monoclinic arsenic (C2/m, #12) | HSE06+D3(BJ) | bulk modulus 64 GPa [observed: As (R-3m): bulk modulus 41.2 GPa (single crystal, single-crystal X-ray diffraction in helium at room temperature)]
Sr2Ca2Sb2S (I4/mmm) | GGA-PBEsol | bulk modulus 41 GPa